Computed values

Crystal  Space group  System  Method  Remark  Result  expt.
Ag2Cu2Al  I4mm  -2.4% biaxial strain in the (001) plane  DFT (PBEsol)  -  N(E) within ~0.2 eV of EF 0.271 states/eV per atom; total energy per atom referenced to zero strain 2.085 meV per atom; mean in-plane stress (negative in compression) -0.982 GPa  -
SrPbRu2O6  #38  -  MACE-MPA-0 (machine-learned potential)  -  compression modulus 123 GPa  -
InAlPAs  #25  1.5 GPa  PBE+D3(BJ)  -  mean atomic volume 23.5 Å3/atom  -
sillimanite (Al2SiO5)  Pnma  +2% uniaxial strain along [001]  DFT (PBEsol)  -  total energy per atom referenced to zero strain 2.787 meV per atom; stress along the uniaxial loading direction (positive for tension) 4.518 GPa  -
MgGaAlO4  #74  -2.4% [100] uniaxial strain, lateral dimensions fixed  DFT (PBEsol)  -  average nearest-neighbor distance 1.927 Å; shortest center-to-vertex distance in the Al coordination polyhedron 1.916 Å; largest Al–ligand distance in the first coordination shell 1.919 Å  -
Al3P2As  #156  -  MACE-MPA-0 (machine-learned potential)  -  polycrystalline shear modulus in the Voigt-Reuss-Hill approximation 41.08 GPa; polycrystalline Young's modulus (Hill) 107.4 GPa; C11 157.2 GPa; C12 64.92 GPa; C13 55.11 GPa; C33 169.1 GPa  -
ordered W0.5Mo0.5N  #156  -1.5% biaxial (10-10) strain at constant perpendicular cell length  DFT-LDA  -  N(E) within ~0.2 eV of EF 0.327 states/eV per atom  -
InPS4  I-4  at 3 GPa  PBEsol+D3(BJ)  -  electron band mass 0.35 m_0  -
InI (indium(I) iodide)  #194  -  DFT (PBE)  -  relative total energy (Cmcm phase taken as zero) 47.26 meV per atom  -
Ce2ZrO6  #71  (100) plane strained biaxially by +1.5%  DFT (PBE)  doubtful  hole effective mass (harmonic mean over directions) 2.284 m_0  -
HfSiO4 (hafnium silicate)  #109  -  DFT (PBEsol)  -  hole effective mass (harmonic mean over directions) 1.709 m_0  -
SnCdSe2  -  2D sheet, uniaxial strain εxx = +0.75%, x ∥ shortest lattice vector  r2SCAN meta-GGA  doubtful  E_vac − E_CBM 4.02 eV  -
TiMoPt4  #216  -  EAM (force field)  -  lowest Γ-point phonon frequency excluding acoustic modes (imaginary reported as negative) 31.88 cm-1  -
AgGaSSe  -  sheet  WC  -  N(E) within ~0.2 eV of EF 0.733 states/eV per atom  -
Si4Ge3C  #215  (111) plane strained biaxially by +2%  GFN1-xTB (tight binding)  -  mean atomic volume 20.0 Å3/atom  -
Cs2PdI6  #139  (001) plane strained biaxially by +0.5%  HSE06@PBE  -  calculated E_gap 0.88 eV  -
W3Hf2Si10  #12  lattice parameters set to W3Mo2Si10 values  r2SCAN meta-GGA  -  average nearest-neighbor distance 2.558 Å; avg. NN distance at the Hf site (10 neighbors) 2.643 Å  -
MnSe (manganese selenide)  #36  -  optB88-vdW+U  -  hole effective mass (harmonic mean over directions) 1.096 m_0; maximum atom-resolved spin moment 4.483 Bohr magnetons  -
Sn6O  #162  2 GPa  GFN1-xTB (tight binding)  -  mean atomic volume 17.9 Å3/atom  -
CrVO4 (chromium vanadate)  #65  -  PET-OMat-S (machine-learned potential)  -  mean atomic volume 10.2 Å3/atom  CrVO4 (Cmcm): volume = 11.38 Å³/atom (diffraction)
VFeBi  #216  -  r2SCAN meta-GGA  -  mean atomic volume 17.0 Å3/atom  -
SnGe  P-6m2  +3% biaxial strain in the (11-20) plane  DFT (PBEsol)  -  N(E) within ~0.2 eV of EF 0.085 states/eV per atom; total energy per atom referenced to zero strain 16.67 meV per atom; mean in-plane stress (negative in compression) 3.075 GPa  -
Pd4Bi3Sb  P-6m2  -  r2SCAN meta-GGA  -  calculated E_gap 0.00 eV  -
CoAgAl2  #123  (001) plane strained biaxially by -1%  PET-OMat-S (machine-learned potential)  -  mean atomic volume 14.0 Å3/atom  -
CaPb5SnGeO2  #38  -  optB88-vdW  -  mean atomic volume 25.3 Å3/atom  -
GaAlPSb  #25  -  DFT (PBE)  -  ΔHf -0.29 eV/atom  -
ordered Sn0.5Ge0.5Te  #6  -  revPBE  -  calculated smallest valence-to-conduction band gap at the same k-point 0.194 eV  -
ε-FeSi  P213  +1.6% uniaxial strain along [111]  SevenNet-0 (machine-learned potential)  -  total energy per atom referenced to zero strain 1.533 meV per atom; stress along the uniaxial loading direction (positive for tension) 2.771 GPa  -
NbWMo2S8  #156  +2.25% biaxial (0001) strain at constant perpendicular cell length  PBE+D3(BJ)  doubtful: the average over energy may be far from the value at the Fermi level itself, and can even change the other way  N(E) within ~0.4 eV of EF 0.193 states/eV per atom  -
Fe2CoPd  #47  -  PET-OMat-S (machine-learned potential)  -  mean atomic volume 12.8 Å3/atom  -
RuS2 (ruthenium disulfide)  #194  -  PBE+D3(BJ)  -  mean atomic volume 17.1 Å3/atom  RuS2 (Pa-3): volume = 14.72 Å³/atom (diffraction)
Ti (titanium)  #139  -  DFT (PBEsol)  -  volumetric mass density 4.819 g/cm^3; average nearest-neighbor distance 2.790 Å; cell length a 3.367 Å; c-axis lattice parameter 2.909 Å; minimum nearest-neighbour distance for Ti 2.790 Å  Ti (P63/mmc): density = 4540 kg/m³ (at STP)